Calculated properties

Crystal; Space group; System; experiment; Theory; Atomic volume [A^3/atom]
Ca₂SrO₃; I4/mmm; -; -; r2SCAN; 15.0
TiGeSiO₆; P321; -; -; HSE06; 9.0
Ta3W4N9; P-31m; -; -; r2SCAN; 10.9
Be₂Si₂BAs₅; I4̄2d; -; -; r²SCAN+rVV10; 17.7
Ga₂O₃; R3̄m; nonmagnetic calculation; Ga2O3 (C2/m): volume 10.44 Å³/atom (273 K, diffraction); r²SCAN+rVV10; 10.7
TlPt₆Mg₅; P4/nmm; -; -; r2SCAN; 16.8
MgInAsTe; Pca21; -; -; r²SCAN+rVV10; 30.6
SnIr₂TaZrSb; P4̄m2; -; -; PBEsol; 20.1
BeRu₇Ti₆; R3̄; -; -; r2SCAN; 13.9
K3AlH6; P21/c; -; -; HSEsol; 14.9
Li₂SiB₁₂C; Ima2; -; -; r2SCAN; 7.9
TlNb₄Hf₄Si₈Sb₄Te₄; Cmmm; -; -; r2SCAN; 21.6
MnB₃; C2/m; -; -; r2SCAN; 7.6
Pd₂Ni₃Fe; C2/m; -; -; r2SCAN; 12.5
TaN; Pm; -; TaN (P6/mmm): volume 11.28 Å³/atom (diffraction); revTPSS; 11.1
Sn₂Al₂Ca₃SiO₁₂; I4₁/acd; nonmagnetic calculation; -; r2SCAN; 11.8